Compound; Space group; System; experiment; Functional; Result
rhombohedral NiO₂Zn; R3̄m; -; -; PBE; largest spin moment on one atom 1.569 μB
tetragonal Ca₂Fe₂GeO₇; P4̄2₁m; -; -; PBE+U; largest spin moment on one atom 4.170 μB
orthorhombic O₄TiV; Pmn2₁; -; -; PBE; "largest spin moment on one atom 0.731 μB; energy relative to the Cm structure 29.00 meV/atom"
orthorhombic Cr₃Li₂O₈W; Cmc2₁; -; -; r2SCAN; largest spin moment on one atom 2.880 μB
rutile F₂Fe; P4₂/mnm; shear strain of +3.38% between the [110] and [001] directions; unstrained F2Fe (rutile, P42/mnm): ordered moment 3.93 μB (single crystal, for Fe, high-energy nonresonant magnetic x-ray diffraction); PBEsol; largest spin moment on one atom 3.499 μB
monoclinic KMn₂Na₇O₆; C2/m; -; -; PBE+U; largest spin moment on one atom 4.440 μB
monoclinic NiPS₃; C2/m; -; ordered moment 1.05 μB (monoclinic layered honeycomb, for Ni, quoted from earlier experiment); r2SCAN; largest spin moment on one atom 1.330 μB
MnFeP2S6; -; sheet; -; HSE06; largest spin moment on one atom 4.396 μB
tetragonal CeLaSb₂Te₂; P4mm; uniaxial [100] strain of -1%; -; PBEsol; "largest spin moment on one atom 0.581 μB; energy relative to the unstrained cell 0.697 meV/atom; uniaxial stress, positive in tension -0.752 GPa"
orthorhombic Bi₂O₉V₄; Pbam; -; -; PBE+U; largest spin moment on one atom 1.920 μB
triclinic Br₂Cr; P1̄; biaxially strained by +1% in the (001) plane; -; LDA; largest spin moment on one atom 4.020 μB
rhombohedral BaCu₃O₁₂V₄; R3̄; -; -; PBE+U; largest spin moment on one atom 1.050 μB
hexagonal CsCuI₃; P6₃/mmc; constrained to the CsMnI₃ lattice; -; HSE06; largest spin moment on one atom 0.264 μB
orthorhombic MnRb₂Te₂; Ibam; at 4 GPa; -; PBEsol+U; largest spin moment on one atom 4.381 μB
TiCoSi; Pnma; -; -; PBE; largest spin moment on one atom 0.000 μB
rhombohedral AgMn₆O₁₃Ti₂; R3̄; -; -; r2SCAN; largest spin moment on one atom 3.930 μB
orthorhombic La₃MnNi₃; Cmcm; -; -; PBE; largest spin moment on one atom 3.350 μB
NiBrI; R3m; +2% biaxial strain in the (0001) plane; -; LDA; largest spin moment on one atom 1.214 μB
orthorhombic K₂Ni₂O₄Rb; Cmcm; -; -; r2SCAN; largest spin moment on one atom 0.420 μB
LaYCr2O6; R3; +2% uniaxial strain along [0001]; -; r²SCAN+rVV10; largest spin moment on one atom 2.762 μB
orthorhombic CrF₄OSr; Fdd2; -; -; r2SCAN; largest spin moment on one atom 2.140 μB
orthorhombic BrMnP; Pca2₁; spin-polarized, FM; -; HSEsol; largest spin moment on one atom 1.383 μB
rhombohedral Co₃KO₁₂V₄; R3̄; -; -; PBE+U; largest spin moment on one atom 2.670 μB
Fe2Co4ZnSi; R-3m; -; -; r2SCAN; largest spin moment on one atom 2.880 μB
cubic Cr₂S₄Zn; Fd3̄m; constrained to the CdCr₂S₄ lattice; -; PW91; largest spin moment on one atom 3.002 μB
tetragonal Ba₂O₆TaTi; P4/mmm; -; -; HSE06; largest spin moment on one atom 0.206 μB
tetragonal Be₂MnO₇Y₂; P4̄2₁m; -; -; PBE+U; largest spin moment on one atom 2.980 μB
V3SbO6; R3; -; -; PBE+U; largest spin moment on one atom 2.630 μB
RhPt3O8; P2/m; -; -; PBE; largest spin moment on one atom 0.313 μB
rhombohedral F₁₂Ni₃Rb₂Ti; R3̄m; -; -; PBE+U; largest spin moment on one atom 1.840 μB
Rb2LiFeF6; P-3m1; -; -; r2SCAN; largest spin moment on one atom 4.235 μB
tetragonal K₂MnO₇Se₂; P4̄2₁m; -; -; r2SCAN; largest spin moment on one atom 4.480 μB